compound  space group  functional  average volume per atom [Å^3/atom]  lab value
chalcopyrite InAgS2  -  HSE06+D3  23.7  volume = 24.16 Å³/atom (diffraction)
ordered Sr0.75Ca0.25O  Pm-3m, No. 221  r2SCAN  16.4  -
Ba4LaO4N  I4  r2SCAN  20.9  -
ordered Na0.5Li0.5MnFe2P3O12  P1, No. 1  r2SCAN+U  11.5  -
Sc2IrAg  Fm-3m  r2SCAN+rVV10  17.8  -
Ni8GaSn8O3(BO3)15  R3  r2SCAN+U  9.6  -
PdV2C  P63/mmc, No. 194  r2SCAN  11.7  -
ZrS3  P21/m, No. 11  r2SCAN+rVV10  20.9  -
Sc3CuAl3Ge2  P-62m  r2SCAN+rVV10  17.0  -
Pa3LiO8  Pm-3m, No. 221  r2SCAN  12.6  -
chalcopyrite BeSnAs2  I-42d  r2SCAN+rVV10  22.0  -
SnGaCuSe4  I-4, No. 82  r2SCAN+rVV10  24.5  -
Pa15WN16  Im-3m  r2SCAN  14.7  -
KLi3Fe(C2O4)3  R-3c  r2SCAN+U  12.2  -
V3In12NiO28  Imm2, No. 44  r2SCAN  11.8  -
Ba4Al5  P63/mmc  r2SCAN  32.1  -